{"compound": "Ta2CoPt2CuAl2", "space_group": "P-4m2", "method": "DFT (PBEsol)", "E_f [eV atom⁻¹]": -0.4}
{"compound": "intermetallic Ir3Rh3Al2", "space_group": "Pmmm", "method": "MACE-MPA-0 (machine-learned potential)", "min. optical phonon freq. at Γ (imag. as negative) [1/cm]": 70.28}
{"compound": "calcium hydride (CaH2)", "space_group": "P42/mnm", "method": "HSE06 hybrid DFT", "calculated density [g cm⁻³]": 1.477, "mean nearest-neighbour (NN) spacing [Å]": 2.245, "cell parameter a [Å]": 5.093, "cell length c [Å]": 3.650, "smallest separation between any calcium atom and another atom [Å]": 2.245, "observed": "CaH2 (distorted PbCl2 type, Pnma): density 1.9 g/cm³"}
{"compound": "intermetallic UCu4Al8", "space_group": "I4/mmm", "method": "HSE06 hybrid DFT", "calculated bandgap energy [eV]": 0.0}
{"compound": "intermetallic NiRh2Ti3", "space_group": "P-3m1", "method": "PET-OMat-S (machine-learned potential)", "elastic constant C11 [GPa]": 215.0, "elastic constant C12 [GPa]": 158.6, "elastic constant C13 [GPa]": 139.1, "elastic constant C33 [GPa]": 240.3, "elastic constant C44 [GPa]": -2.23}
{"compound": "In2Ga3P4Sb", "space_group": "R3m", "method": "r2SCAN meta-GGA", "calculated bandgap energy [eV]": 0.0}
{"compound": "FeP2S4", "space_group": "C2/m", "method": "PBEsol+DMFT", "maximum long-time d-shell magnetic moment in the paramagnetic phase [μB]": 0.381, "highest instantaneous on-site magnetic moment of the d electrons [μB]": 1.534, "ratio of the quasiparticle effective mass to the band mass": 1.351}
{"compound": "intermetallic PdAu6Ga", "space_group": "I4/mmm", "method": "DFT (PBEsol)", "min. optical phonon freq. at Γ (imag. as negative) [1/cm]": 45.56}
{"compound": "C17H22O5S", "space_group": "P1", "system": "at p = 6 GPa", "method": "RS-DDH", "calculated bandgap energy [eV]": 5.5}
{"compound": "Mg2AuAlTe4 (magnesium gold aluminum telluride)", "space_group": "I-42m", "system": "constrained to the Mg2AgAlTe4 lattice", "method": "MACE-MPA-0 (machine-learned potential)", "elastic constant C44 [GPa]": 16.22, "Poisson's ratio (Voigt–Reuss–Hill average)": 0.361, "longitudinal sound velocity vl (polycrystalline) [km/s]": 3.342, "polycrystalline transverse sound velocity [km/s]": 1.558, "elastic Debye temperature θD [K]": 162.8}
{"compound": "Sc5SiTe4", "space_group": "I4/m", "system": "(001) plane strained biaxially by +4.5%", "method": "WC", "density of electronic states g(E) within roughly 0.2 eV on either side of the Fermi level [states/eV per atom]": 0.642}
{"compound": "CsRb2Ag3As2 (cesium rubidium silver arsenide)", "space_group": "R-3m", "system": "(0001) biaxial strain, ε∥ = -4.5%, ε⊥ = 0", "method": "DFT (PBEsol)", "average electron effective mass [m₀]": 0.19}
{"compound": "Al6NP3As2", "space_group": "Pm", "method": "r2SCAN meta-GGA", "reciprocal of the direction-averaged inverse hole effective mass [m₀]": 0.457}
{"compound": "BaBi2HfO6 (barium bismuth hafnium oxide)", "space_group": "R3", "method": "r²SCANh", "calculated lowest direct bandgap [eV]": 4.070}
{"compound": "intermetallic CoCuAl6", "space_group": "P-6m2", "method": "SCAN", "calculated bandgap energy [eV]": 0.0}
{"compound": "HfSSe", "space_group": "C2/m", "method": "B1WC", "calculated bandgap energy [eV]": 1.4}
{"compound": "ScIr2Hf", "space_group": "Fm-3m", "method": "optB88-vdW", "E_f [eV atom⁻¹]": -1.1}
{"compound": "intermetallic Ta2Cd", "space_group": "I4/mmm", "method": "SOGGA", "mean atomic volume [A^3/atom]": 18}
{"compound": "vanadium monoselenide (VSe)", "space_group": "P63/mmc", "system": "(0001) plane strained biaxially by -1%", "method": "DFT (PBEsol)", "remark": "not the ground state", "mean atomic volume [A^3/atom]": 16, "observed": "unstrained VSe (P63/mmc): volume 16.59 Å³/atom (diffraction)"}
{"compound": "NbAu", "space_group": "P4/mmm", "system": "+2% biaxial strain in the (001) plane", "method": "HSE06 hybrid DFT", "calculated bandgap energy [eV]": 0.0}
{"compound": "YPd2Ge2", "space_group": "I4/mmm", "method": "PBEsol+DMFT", "maximum long-time d-shell magnetic moment in the paramagnetic phase [μB]": 0.005, "highest instantaneous on-site magnetic moment of the d electrons [μB]": 0.744, "ratio of the quasiparticle effective mass to the band mass": 1.014}
{"compound": "Sc3AsSeS", "space_group": "Imm2", "system": "-1.5% biaxial strain in the (001) plane", "method": "r2SCAN meta-GGA", "calculated bandgap energy [eV]": 0.0}
{"compound": "L12 NbCo3", "space_group": "Pm-3m", "system": "+1.6% uniaxial strain along [001]", "method": "r2SCAN meta-GGA", "density of electronic states g(E) within roughly 0.2 eV on either side of the Fermi level [states/eV per atom]": 0.781, "average Fermi velocity [10⁵ m/s]": 2.908, "energy relative to the unstrained structure [meV atom⁻¹]": 2.474, "σ_uniaxial (tensile > 0) [GPa]": 4.469}
{"compound": "Ni5In3", "space_group": "Cmmm", "system": "+0.8% biaxial strain in the (010) plane", "method": "HSE06 hybrid DFT", "calculated bandgap energy [eV]": 0.0}